formula; space group; case; theory; remark; result; experiment
CoCuAl2; R3m; +3% biaxial strain in the (10-10) plane; MACE-MPA-0 (machine-learned potential); -; mean atomic volume 13.7 Å³ per atom; -
Hg3In2S6; P3m1; +1% uniaxial strain along [11-20]; vdW-DF2; -; "ΔE vs. the undeformed cell 0.237 meV atom⁻¹; σ (uniaxial, tension positive) 0.248 GPa"; -
Mg2TlAl; F-43m; -; MS2; -; ΔE_f 0.11 eV per atom; -
CdGeN2; P-6m2; -; LDA; -; DOS within ~0.2 eV of E_F 0.565 states/eV per atom; -
wurtzite AlP; P63mc; at 8 GPa; rSCAN; -; mean atomic volume 19.0 Å³ per atom; -
SnSiO3; Amm2; -; B3LYP; -; calculated electronic band gap 2.53 eV; -
Sn2HfRuO6; P4/mmm; -; HSE; -; highest spin magnetic moment among all atomic sites 1.400 μ_B; -
FeTaS4; Cmmm; +0.5% biaxial strain in the (001) plane; GGA-PBE; -; net magnetic moment μ 0.00 μ_B/atom; -
ZrTiO4; Pc; -1.2% isotropic strain within the (010) plane; LDA; -; "longest Zr bond length in the first coordination shell 2.192 Å; ε_zz (z normal to the (010) plane) 1.333 %"; -
WCrS2Se2; P3m1; -; rev-vdW-DF2; -; mean atomic volume 18.4 Å³ per atom; -
Be2Zn3S3Se2; R3m; -; PBE+D3; -; calculated minimum vertical band gap 2.110 eV; -
ZrS2; P21/c; -; GGA-PBEsol; -; directionally averaged hole effective mass (harmonic mean) 0.434 m_e; -
AgCu4As3S4; Pm; -; r²SCAN; -; DOS within ~0.4 eV of E_F 0.314 states/eV per atom; -
WPtP2F2; P3m1; at 1.5 GPa; rev-vdW-DF2; -; mean atomic volume 15.9 Å³ per atom; -
Mg4ZrTiO8; C2/m; -; GGA-PBEsol; -; mean atomic volume 11.2 Å³ per atom; -
Nb2Pt2S4Te3Se; -; two-dimensional crystal; GGA-PBEsol; -; DOS within ~0.2 eV of E_F 0.576 states/eV per atom; -
In2AlAsSb2; Imm2; +3.6% isotropic strain within the (100) plane; GGA-PBE; -; calculated electronic band gap 0.00 eV; -
CrFeNi2; P4mm; -; MACE-MPA-0 (machine-learned potential); -; bulk modulus B 188 GPa; -
Na3PS2Se2; Cc; P1 order; LAK; doubtful: it includes the strain energy of another functional's geometry; ΔE_f -1.00 eV per atom; -
Ba2CoMoO6; Fm-3m; +2% biaxial strain in the (001) plane; r²SCAN; doubtful: the cells may differ in a second way, such as a distortion that only some of them made, so their differences needn't come from the stated change; mean atomic volume 13.3 Å³ per atom; unstrained Ba2CoMoO6 (Fm-3m): volume = 13.22 Å³/atom (diffraction)
NiAu; C2/m; -1% isotropic strain within the (100) plane; EAM (force field); -; mean atomic volume 13.9 Å³ per atom; -
PbGeSSe; Pmn21; -; RPBE; doubtful: it includes the strain energy of another functional's geometry; ΔE_f -0.31 eV per atom; -
NaTi2CAs; P4mm; -3.6% [100] uniaxial strain; GGA-PBEsol; -; mean atomic volume 18.9 Å³ per atom; -
ferroelectric LiTaO3; -; -; r²SCAN; -; calculated minimum vertical band gap 4.351 eV; smallest direct gap = 4.9 eV (298 K)
AgCo3InBi; P-6m2; -; GGA-PBE; -; "mass density 10.26 g/cm^3; average nearest-neighbor distance ⟨d_NN⟩ 2.626 Å; lattice constant a 4.521 Å; lattice constant c 5.561 Å; d_avg (Co site to first-shell neighbours) 2.818 Å"; -
Sc2GaIn3N6; Cm; -2% isotropic strain within the (100) plane; GGA-PBEsol; -; "longest In bond length in the first coordination shell 2.471 Å; ε_zz (z normal to the (100) plane) 1.880 %"; -
In2GaAl2P5; Cm; -3% equibiaxial strain in (001), other strain components zero; AM05; -; directionally averaged hole effective mass (harmonic mean) 0.265 m_e; -
Fe4Co3Pt; P4/mmm; -; EAM (force field); doubtful: it relaxed to a cell whose proportions differ from the given one's by over 8%; bulk modulus B 208 GPa; -
Ag3Zn3Sn2; Pmm2; -; GGA-PBE; -; ΔE_f 0.05 eV per atom; -
FeMn2; P-3m1; -; GGA-PBE; doubtful; ΔE_f 0.10 eV per atom; -
LiAuI4; P21/c; -; LDA; -; m_e* 0.61 m_e; -
In3GaAs2Sb2; Cm; +2.4% equibiaxial strain in (010), other strain components zero; r²SCAN; -; "average nearest-neighbor distance ⟨d_NN⟩ 2.648 Å; minimum first-shell distance around In 2.679 Å; longest In bond length in the first coordination shell 2.904 Å"; -